Formula & Space group & System & Theory & Remark & E$_{vac}$ − E$_{CBM}$ [eV] & measured \\
\hline
trigonal RbGaPH & P3m1 & (11$\bar{2}$0) surface plane, 5.9 Å thin film & r2SCAN+D3(BJ) & - & 2.1 & - \\
RbAmO2F2 & R-3m & (11-20) surface, 6.3 Å film & PBEsol & - & 3.6 & - \\
monoclinic rubidium mercury bromide RbHgBr$_3$ & C2/m & (001) surface plane, 10.2 Å thin film & rSCAN & - & 3.7 & - \\
trigonal calcium nitride Ca$_3$N$_2$ & P$\bar{3}$m1 & (11$\bar{2}$0) surface plane, 5.8 Å thin film & r2SCAN & - & 2.2 & - \\
monoclinic magnesium cadmium zinc oxide MgCd$_2$ZnO$_4$ & C2/m & (010) surface plane, 4.7 Å thin film & HSE06 & - & 4.4 & - \\
Cd2SnS2Se & P3m1 & (11-20) surface, 9.9 Å film & PBEsol & - & 4.3 & - \\
monoclinic Ag$_2$HgSnS$_3$Te & Cm & (010) surface plane, 12.3 Å thin film & BEEF-vdW & - & 5.3 & - \\
orthorhombic barium calcium zinc arsenide BaCaZnAs$_2$ & Cmc2$_1$ & (110) surface plane, 8.4 Å thin film & HSE06 & - & 1.7 & - \\
monoclinic MoSi$_3$C$_4$ & Cm & (010) surface plane, 4.6 Å thin film & HSE06 & doubtful & 4.5 & - \\
monoclinic barium hafnium tungsten nitride BaHfWN$_4$ & P2$_1$/m & (110) surface plane, 7.9 Å thin film & LDA & - & 2.4 & - \\
monoclinic strontium lanthanum copper selenide SrLaCuSe$_3$ & P2$_1$/m & (010) surface plane, 10.3 Å thin film & optB88-vdW & - & 3.8 & - \\
trigonal potassium bismuth sulfide KBiS$_2$ & P$\bar{3}$m1 & (10$\bar{1}$0) surface plane, 10.5 Å thin film & PBEsol+D3(BJ) & - & 3.4 & - \\
tetragonal potassium silver chloride K$_4$AgCl$_5$ & I4 & (100) surface plane, 4.8 Å thin film & r2SCAN & - & 1.8 & - \\
Al$_{2}$GaInP$_{2}$Sb$_{2}$ & Cm, #8 & (010) face, 4.1 Å film & PBEsol+D3(BJ) & - & 3.6 & - \\
monoclinic CsHSe & P2$_1$/m & (110) surface plane, 10.8 Å thin film & LDA & - & 2.0 & - \\
double perovskite Sr$_2$YTaO$_6$ & - & (010) surface plane, 8.8 Å thin film & HSE06 & - & 1.6 & - \\
rhombohedral BaPb$_2$C$_2$O$_6$F$_2$ & R$\bar{3}$m & 2D sheet, 2 monolayers & HSE06 & - & 1.0 & - \\
tetragonal NaLiSeO$_4$ & I$\bar{4}$ & (100) surface plane, 5.3 Å thin film & PBEsol & - & 2.5 & - \\
BiCl$_{6}$Li$_{2}$Rb & R$\bar{3}$, #148 & (11$\bar{2}$0) face, 9.9 Å film & HISS & doubtful: the cell's symmetry or starting geometry may have kept it from a lower structure & 3.4 & - \\
NaMnCl3 & R-3 & (0001) surface, 12.3 Å film & PBEsol & - & 4.3 & - \\
monoclinic CsSnCl$_3$ & - & (001) surface plane, 23.0 Å thin film & LDA & - & 3.6 & CsSnCl3 (Pm-3m): electron affinity 3.47 eV (film, IPES aligned with DFT DOS) \\
Cs3H2F & I4/mmm & (100) surface, 8.7 Å film & PBEsol & - & 0.8 & - \\
monoclinic Hf$_4$TiSSe$_9$ & Cm & 2D sheet, 1L & HSEsol & - & 5.1 & - \\
monoclinic cesium palladium telluride CsPdTe & C2/m & (010) surface plane, 4.6 Å thin film & r2SCAN & - & 2.9 & - \\
Cd3S2Se & Fdd2 & (010) surface, 12.5 Å film & PBEsol & - & 4.5 & - \\
monoclinic Ga$_2$PAs & P2$_1$/m & (010) surface plane, 17.6 Å thin film & HSE06 & - & 4.1 & - \\
orthorhombic cadmium zinc sulfide Cd$_2$ZnS$_3$ & Pmn2$_1$ & (010) surface plane, 12.1 Å thin film & HSE03 & - & 3.9 & - \\
hexagonal perovskite RbCoCl$_3$ & - & (11$\bar{2}$0) surface plane, 13.8 Å thin film & HSE06 & doubtful: the cell's symmetry or starting geometry may have kept it from a lower structure & 3.3 & - \\
monoclinic indium zirconium fluoride In$_2$ZrF$_6$ & C2/m & (010) surface plane, 7.7 Å thin film & BEEF-vdW & - & 3.5 & - \\
monoclinic gallium aluminum phosphide GaAlP$_2$ & P2/m & (001) surface plane, 6.5 Å thin film & TASK & - & 2.6 & - \\
CuIn2Se3Cl & Cm & (010) surface, 6.1 Å film & r2SCAN & - & 4.4 & - \\
mercury zinc selenide HgZnSe$_2$ & - & (100) thin film, approximately 11 Å in thickness, {10-10}-oriented in the parent hexagonal frame, sulfur in place of the outermost selenium & PBEsol & - & 4.8 & - \\